compound; space group; system; functional; remark; result; experiment
Pd2AuSbSn; P3m1; -; DFT (PBEsol); -; "direction-averaged Drude plasma frequency 5.377 eV; bare in-plane plasma frequency ωp,ab 5.520 eV; ħω_p,c 5.081 eV; direction-averaged resistivity scaling figure of merit (ρ0λ) 12.84 10⁻¹⁶ Ω m²; ρ0λ within the basal plane 12.40 10⁻¹⁶ Ω m²; out-of-plane (c-axis) ρλ product 13.81 10⁻¹⁶ Ω m²"; -
body-centered tetragonal In; -; [001]–[100] shear strain: +4.5%; r2SCAN meta-GGA; doubtful: the k-mesh, or the interpolation on it, may be too coarse; "direction-averaged Drude plasma frequency 10.85 eV; direction-averaged resistivity scaling figure of merit (ρ0λ) 7.127 10⁻¹⁶ Ω m²"; unstrained In (I4/mmm): plasma energy = 10.9 eV (unrestricted Drude plus two-Lorentz fit)
α-NbPd3; -; -; r2SCAN meta-GGA; doubtful: the differences between the cells may be largely numerical noise or rounding; "direction-averaged Drude plasma frequency 4.544 eV; direction-averaged resistivity scaling figure of merit (ρ0λ) 13.31 10⁻¹⁶ Ω m²"; -
rhombohedral Sb; R-3m; +1% biaxial strain in the (0001) plane; r2SCAN meta-GGA; -; "direction-averaged Drude plasma frequency 2.516 eV; bare in-plane plasma frequency ωp,ab 2.836 eV; ħω_p,c 1.703 eV; direction-averaged resistivity scaling figure of merit (ρ0λ) 75.87 10⁻¹⁶ Ω m²; ρ0λ within the basal plane 62.47 10⁻¹⁶ Ω m²; out-of-plane (c-axis) ρλ product 132.8 10⁻¹⁶ Ω m²"; -
Au-Ag-Pd compound AuAg2Pd; P-6m2; in the AuAg2In lattice; DFT (PBEsol); -; "direction-averaged Drude plasma frequency 6.558 eV; bare in-plane plasma frequency ωp,ab 6.832 eV; ħω_p,c 5.973 eV; direction-averaged resistivity scaling figure of merit (ρ0λ) 10.95 10⁻¹⁶ Ω m²; ρ0λ within the basal plane 9.752 10⁻¹⁶ Ω m²; out-of-plane (c-axis) ρλ product 14.52 10⁻¹⁶ Ω m²"; -
hcp Zn; -; +2.4% (0001) biaxial strain; r2SCAN meta-GGA; -; "direction-averaged Drude plasma frequency 9.213 eV; bare in-plane plasma frequency ωp,ab 7.886 eV; ħω_p,c 11.41 eV; direction-averaged resistivity scaling figure of merit (ρ0λ) 8.917 10⁻¹⁶ Ω m²; ρ0λ within the basal plane 11.10 10⁻¹⁶ Ω m²; out-of-plane (c-axis) ρλ product 6.401 10⁻¹⁶ Ω m²"; unstrained Zn (P63/mmc): plasma energy = 10.01 eV, plasma energy = 10 eV